DFT results

HSE06+D3 gives IrSeF (R3m, #160) an average volume per atom of 17 Å³/atom.
hybrid DFT (HSE06) predicts that AlCdZnNaSe$_{3}$S (P1, #1) has a K$_{0}$ of 48 GPa.
DFT (r2SCAN) predicts that Rb2ZrCl6 (R-3) has an ε$_{s}$ of 7.
DFT (r2SCAN) predicts that InTeS (Cmcm, #63) (under 4.5 GPa) (remark: without LO-TO splitting) has an ω$_{max}$(Γ) of 264 cm-1.
PET-OMAD-S (machine-learned potential) gives CaInP (calcium indium phosphide) (P3m1, #156) (remark: without LO-TO splitting) an ω$_{max}$(Γ) of 253 cm-1.
DFT-LDA gives InNa$_{2}$PS$_{4}$ (I$\bar{4}$2m, #121) (remark: doubtful) a direction-averaged hole mass m$_{h}$ (harmonic mean) of 1.038 mₑ.
DFT (r2SCAN) predicts that HfV$_{3}$Ga$_{2}$C$_{2}$ (hafnium vanadium gallium carbide) (P3m1, #156) has a room-temperature resistivity of 47 μΩ·cm.
DFT (PBEsol) predicts that intermetallic BaSrPdAg (Amm2, #38) has a density of states within about 0.2 eV of the Fermi energy of 0.506 states/eV per atom, an average Fermi velocity of 4.851 10⁵ m/s, an arithmetic mean of the Voigt and Reuss shear moduli of 16.06 GPa, a Hill-averaged Young's modulus of 41.51 GPa, a ħω_p (directional average) of 3.595 eV and a bulk resistivity × MFP, directional mean of 22.15 10⁻¹⁶ Ω m².
hybrid DFT (HSE06) gives Fr$_{2}$CsAgF$_{6}$ (francium cesium silver fluoride) (Fm$\bar{3}$m, #225) (remark: doubtful: the run may have ended in a false, metastable or unconverged electronic or spin state) a lowest q = 0 optical phonon frequency ν$_{opt}$ (minus sign if imaginary) of -2017 cm-1.
vdW-DF2 gives Sn$_{4}$SrSe$_{2}$S$_{3}$ (Immm, #71) an E$_{form}$ of -0.9 eV atom⁻¹.
DFT-LDA gives intermetallic BaMgPdCd (R3m, #160) an E$_{form}$ of -0.4 eV atom⁻¹.
MACE-MPA-0 (machine-learned potential) gives intermetallic Zn$_{3}$PtSn$_{8}$ (Pm$\bar{3}$m, #221) an average volume per atom of 25 Å³/atom.
DFT (r2SCAN) predicts that ZnMn$_{2}$SnO$_{6}$ (zinc manganese tin oxide) (R3, #146) has a lowest q = 0 optical phonon frequency ν$_{opt}$ (minus sign if imaginary) of 124.5 cm-1.
hybrid DFT (HSE06) predicts that V4GaGe (P4/mmm) has a density of states within about 0.2 eV of the Fermi energy of 0.410 states/eV per atom, an arithmetic mean of the Voigt and Reuss shear moduli of 93.81 GPa, a Hill-averaged Young's modulus of 241.7 GPa, a C11 of 285.7 GPa, a C12 of 165.8 GPa and a C13 of 121.4 GPa.
DFT (r2SCAN) gives β-trigermanium tetranitride (under biaxial strain of -3% in the (10$\bar{1}$0) plane) an ε$_{s}$ of 9. In the lab, Ge3N4 (phase not stated) shows a static permittivity of 6.5 (film).
HSEsol gives BaPd$_{2}$Ge (barium palladium germanide) (R$\bar{3}$m, #166) an average volume per atom of 23 Å³/atom.
optB88-vdW predicts that TiSnTaSe$_{6}$ (titanium tin tantalum selenide) (P3m1, #156) has a density of states within about 0.2 eV of the Fermi energy of 0.344 states/eV per atom.
MACE-MPA-0 (machine-learned potential) gives MnReIr10 (C2/m) an arithmetic mean of the Voigt and Reuss shear moduli of 214.5 GPa, a Hill-averaged Young's modulus of 537.5 GPa, a max. Γ phonon freq. (computed cell) of 190.8 cm-1, an excess enthalpy over a mechanical mixture of Cmmm MnIr$_{5}$ and Cmmm ReIr$_{5}$ of -7.815 meV atom⁻¹, a Poisson's ratio (Voigt–Reuss–Hill average) of 0.253 and a longitudinal sound speed in the polycrystalline material of 5.576 km/s.
PBEsol+D3(BJ) gives Sr2AuAs (Fm-3m) a theoretical smallest valence-to-conduction band gap at the same k-point of 0.792 eV.
PET-OMAD-S+D3(BJ) (machine-learned potential) gives ordered In$_{0.2}$Al$_{0.8}$P$_{0.6}$As$_{0.4}$ (R3m, #160) a lowest q = 0 optical phonon frequency ν$_{opt}$ (minus sign if imaginary) of 42.51 cm-1.
EAM (force field) gives intermetallic Pt$_{2}$Cu$_{3}$Ni$_{3}$ (Fmmm, #69) an average volume per atom of 12 Å³/atom.
BEEF-vdW predicts that HgO$_{2}$ (mercuric peroxide) (Pa$\bar{3}$, #205) (under 10 GPa) has a theoretical band gap E$_{g}$ of 0.0 eV.
hybrid DFT (HSE06) gives ordered Hf$_{0.5}$Zr$_{0.25}$Ti$_{0.25}$N (P4mm, #99) a density of states within about 0.2 eV of the Fermi energy of 0.313 states/eV per atom.
hybrid DFT (HSE06) predicts that Mg2Hg2ZnS5 (R3m) (-2.25% biaxial strain in the (11-20) plane) has a theoretical smallest valence-to-conduction band gap at the same k-point of 1.489 eV, an energy difference ΔE with respect to the unstrained lattice of 7.233 meV atom⁻¹ and an average of the two in-plane principal stresses (tension taken as positive) of -2.169 GPa.
MS-B86bl predicts that intermetallic BaPtGaSn$_{2}$ (I4mm, #107) has a density of states within about 0.2 eV of the Fermi energy of 0.340 states/eV per atom.
DFT (r2SCAN) gives AlBiO$_{3}$ (aluminum bismuth oxide) (C2/m, #12) (under biaxial strain of +1% in the (001) plane) a theoretical band gap E$_{g}$ of 3.0 eV.
DFT (PBEsol) gives ordered Cd$_{0.6}$Zn$_{0.4}$S$_{0.2}$Te$_{0.8}$ (Cm, #8) (under biaxial strain of -3.6% in the (010) plane) an energy difference ΔE with respect to the unstrained lattice of 19.61 meV atom⁻¹ and an average of the two in-plane principal stresses (tension taken as positive) of -2.946 GPa.
DFT (PBEsol) gives LiMgGaO$_{3}$ (lithium magnesium gallium oxide) (Imm2, #44) a max. Γ phonon freq. (computed cell) of 583.6 cm-1.
PBEsol+DMFT predicts that intermetallic HfTiNbAu (P4mm, #99) has a maximum dynamically screened moment of a d shell in the paramagnetic state of 0.176 μB, a largest instantaneous d-shell magnetic moment of 1.753 μB and a quasiparticle mass enhancement factor m*/m$_{b}$ of 1.121.
DFT (r2SCAN) predicts that TaNiSi (tantalum nickel silicide) (P$\bar{6}$2m, #189) has a ρ$_{calc}$ of 11.12 g cm⁻³, a nearest-neighbor distance averaged over all atoms of 2.429 angstrom, an a-axis lattice constant of 6.146 angstrom, a c-axis lattice parameter of 3.668 angstrom and a mean Ta-site bond distance (CN = 15) of 2.855 angstrom.
HISS gives AlB2-type WB2 (P6/mmm) an average volume per atom of 9 Å³/atom. Experimentally, WB2 (P6/mmm) has a volume of 8.03 Å³/atom (diffraction).
PET-MAD-S 1.6 (machine-learned potential) predicts that intermetallic Ba$_{3}$MgAg$_{2}$ (P4/mmm, #123) has an average volume per atom of 36 Å³/atom.